Q: What does r2SCAN give for SrLu2HfO6 (space group R-3) (-1% biaxial strain in the (0001) plane)?
A: The volume per atom is 14.7 Å3/atom.

Task: estimate the r2SCAN result for β-CuCNS (space group No. 160) (uniaxial strain ∥ [11-20]: +0.8%).
Answer: volume per atom 17.0 Å3/atom
Experiment gives unstrained CuCNS (Pbca) a volume of 16.53 Å³/atom (diffraction).

Task: estimate the HSE06 result for GeCO4 (space group I-4).
Answer: volume per atom 11.1 Å3/atom

Q: What does rev-vdW-DF2 give for La4Al3Ga (space group C2/m)?
A: The volume per atom is 26.5 Å3/atom.

Q: What does SevenNet-l3i5 (machine-learned potential) give for Mg3Sc2O6 (space group No. 160)?
A: The volume per atom is 12.5 Å3/atom.

Q: What does PBEsol give for RbScGaF7 (space group No. 74)?
A: The volume per atom is 13.4 Å3/atom.

Q: What does r2SCAN+rVV10 give for Ta6W5Mo (space group No. 71)?
A: The volume per atom is 16.6 Å3/atom.

Q: What does PET-OMAD-S (machine-learned potential) give for Ga2InPAs2 (space group No. 156) (+1.5% (0001) biaxial strain)?
A: The volume per atom is 24.2 Å3/atom.

Q: What does MACE-MPA-0 (machine-learned potential) give for Mg3Hg3Se5Te (space group C2/m)?
A: The volume per atom is 24.0 Å3/atom.

Task: estimate the PBEsol result for CuHg2AlTe4 (space group No. 31) (uniaxial strain ∥ [100]: -1%).
Answer: volume per atom 30.3 Å3/atom

Task: estimate the r2SCAN result for germanium carbide (GeC) (space group No. 156) (under 20 GPa).
Answer: volume per atom 10.9 Å3/atom

Q: What does HSE06 give for pyrochlore yttrium zirconate?
A: The volume per atom is 13.0 Å3/atom.

Task: estimate the PBEsol result for tungsten diarsenide (WAs2) (space group No. 12) (-1.2% (100) biaxial strain).
Answer: volume per atom 16.5 Å3/atom

Task: estimate the r2SCAN result for HfCr3C2N2 (space group No. 166) (remark: not the ground state; doubtful).
Answer: volume per atom 9.9 Å3/atom

Task: estimate the PET-OMAD-S (machine-learned potential) result for Sc3BiS2 (space group No. 71).
Answer: volume per atom 20.1 Å3/atom

Q: What does PBEsol give for Bi2GeTe4 (space group No. 119)?
A: The volume per atom is 32.2 Å3/atom.
Experimentally, Bi2GeTe4 (R-3m) has a volume of 29.61 Å³/atom (diffraction).

Task: estimate the HISS result for Sc4AgNi2Li (space group No. 166).
Answer: volume per atom 17.6 Å3/atom

Task: estimate the SevenNet-l3i5 (machine-learned potential) result for Ge6TeSe3S2 (space group No. 1).
Answer: volume per atom 24.4 Å3/atom

Task: estimate the r2SCAN result for IrAlO4 (space group No. 65).
Answer: volume per atom 9.9 Å3/atom

Task: estimate the SevenNet-l3i5 (machine-learned potential) result for Hg2STe (space group No. 26).
Answer: volume per atom 31.6 Å3/atom

Q: What does PBEsol give for CsHgTlCl6 (space group No. 149)?
A: The volume per atom is 34.3 Å3/atom.

Task: estimate the r2SCAN+SOC result for CaLaGeSn (space group No. 38).
Answer: volume per atom 28.6 Å3/atom

Q: What does SevenNet-l3i5 (machine-learned potential) give for Rb2TiH5 (space group No. 123)?
A: The volume per atom is 20.6 Å3/atom.

Task: estimate the rVV10 result for tin sesquisulfide (Sn2S3) (space group No. 166).
Answer: volume per atom 25.1 Å3/atom
Experiment gives Sn2S3 (Pnma) a volume of 23.34 Å³/atom (diffraction).